According to GGA-PBE, V₃InN₄ in Pm3̄m (remark: not the ground state) has a volume of 10.1 Å³ per atom.

According to PET-OMAD-S (machine-learned potential), niobium pentoxide in Pmmn has a bulk modulus of 155 GPa.

At the r²SCAN level, Mg₄AlSb in R3̄m (cell parameters taken from Mg₄InSb) shows a calculated band gap of 0.00 eV.

At the GGA-PBEsol level, Pb2HfZrO6 in P4mm (+2% biaxial strain in the (100) plane, other dimensions held) shows a mean distance to the nearest neighbour of 2.140 Å, a shortest distance from Pb to its first shell of neighbours of 2.540 Å and a longest distance from Pb to its first shell of neighbours of 2.565 Å.

At the SevenNet-l3i5 (machine-learned potential) level, Al₃NPAs in P3m1 shows a lowest optical phonon at the zone centre (negative if imaginary) of 42.88 cm⁻¹.

At the GGA-PBE level, AsBiO4 in Cmcm shows a bulk modulus of 50 GPa.

According to DFT-LDA, Ti₅RuAlC₃ in R3m (uniaxially strained by +2% along [0001]) has a mean transverse strain of -0.425 %.

According to GGA-PBE, BaPbSn₂O₆ in P4/mmm (uniaxially strained by -2% along [110]) has a volume of 14.2 Å³ per atom.

According to GFN1-xTB (tight binding), ZrMoSe₄ in P6̄m2 (remark: doubtful: it relaxed to a cell whose proportions differ from the given one's by over 8%) has a shear modulus (Hill average) of 15.39 GPa, a Young's modulus (Hill average) of 41.51 GPa, an elastic constant C11 of 111.8 GPa, an elastic constant C12 of 43.44 GPa and an elastic constant C13 of 13.83 GPa.

According to GGA-PBE, Na₆SbBi in P6̄m2 (uniaxially strained by +1% along [11̄00]) has an energy relative to the unstrained cell of 0.272 meV/atom and a uniaxial stress, positive in tension of 0.285 GPa.

According to HSE, MgZn7S6Se2 in P3m1 (+3% biaxial strain in the (0001) plane, other dimensions held) has a calculated smallest direct gap of 2.615 eV.

According to DFT-LDA, palladium in Fm3̄m has a density of states within about 0.2 eV of the Fermi level of 2.247 states/eV per atom and a mean Fermi velocity of 2.787 10⁵ m/s.

At the PET-MAD-S 1.6+D3(BJ) (machine-learned potential) level, rhombohedral lithium niobate in R3c (uniaxially strained by +2% along [112̄0]) shows an energy relative to the unstrained cell of 2.103 meV/atom and a uniaxial stress, positive in tension of 3.257 GPa.

According to r²SCAN, Ba2SrSn3O9 in P4/mmm (remark: doubtful) has a hole mass (harmonic mean over directions) of 1.201 m_e.

At the PBE+D3 level, Pb2Zn5STe6 in R3m (remark: doubtful: it includes the strain energy of another functional's geometry) shows an energy of formation of -0.35 eV per atom.

According to r²SCAN, NiCu in Cmmm (at 12 GPa) (remark: doubtful) has a density of states within about 0.2 eV of the Fermi level of 0.780 states/eV per atom.

According to MACE-MPA-0 (machine-learned potential), MnCoF₄ in Cmm2 (uniaxially strained by +1.6% along [010]) has a volume of 13.5 Å³ per atom.

In experiments on unstrained TiO2 (anatase, I41/amd), the electron mass is 1 m_e (smallest effective mass, slightly oxygen-deficient). At the GFN1-xTB (tight binding) level, bronze-phase titanium dioxide ((001)-plane biaxial strain: -1.5%) (remark: doubtful) shows a mean electron mass of 2.27 electron masses.

In experiments on FeAl (Pm-3m), the volume is 12.32 Å³/atom (diffraction). At the LAK level, CsCl-type iron monoaluminide (remark: doubtful) shows a volume of 13.3 Å³ per atom.

At the r²SCAN+rVV10 level, Pt₂HfSi in P2₁/m shows a density of states within about 0.2 eV of the Fermi level of 0.399 states/eV per atom.

At the revTPSS level, Pb₂Ge₅Si₅ in P3m1 (remark: doubtful: it includes the strain energy of another functional's geometry) shows an energy of formation of 0.24 eV per atom.

At the GGA-PBEsol level, Ca₂F₃Cl in R3m shows a calculated band gap of 5.74 eV.

At the MACE-MPA-0 (machine-learned potential) level, TlGaTe2 in I4/mcm (-1.5% uniaxial strain along [001]) (remark: without LO-TO splitting) shows a top optical phonon of 206 cm⁻¹.

According to GGA-PBEsol, Ag₂ClI in P3m1 has a mean electron mass of 0.21 electron masses.

At the mBJ level, Sr3HfSn2O9 in P4/mmm shows a calculated band gap of 3.64 eV.

Experiment gives MnCr2S4 (spinel, Fd-3m) a saturation moment per atom of 0.181 μB (4.2 K, at 10 kOe). At the WC level, MnCr2S4 in C2/m shows a net moment of 0.15 μB per atom.

According to GGA-PBE, NiRu in P4/mmm (cell parameters taken from NiFe) has a density of states within about 0.2 eV of the Fermi level of 1.183 states/eV per atom, a mean Fermi velocity of 4.177 10⁵ m/s and a largest spin moment on one atom of 0.000 μB.

As measured, NaCd4As3 (R-3m) has a volume of 24.12 Å³/atom (200 K, diffraction). According to r²SCAN, NaCd₄As₃ in R3̄m has a volume of 24.6 Å³ per atom.

At the GGA-PBE level, Rb₂O₆BrCl in Cm (cell parameters taken from Cs₂O₆BrCl) shows a mean electron mass of 1.05 electron masses.

According to DFT-LDA, zinc-blende germanium carbide in F4̄3m (remark: without LO-TO splitting) has a top optical phonon of 674 cm⁻¹.

At the GGA-PBE level, CdZnTe₂ in P4̄m2 ((110)-plane biaxial strain: +1.2%) shows a mean electron mass of 0.07 electron masses.

According to AM05, PtAgCuAl in Pmmm has a volume of 14.1 Å³ per atom.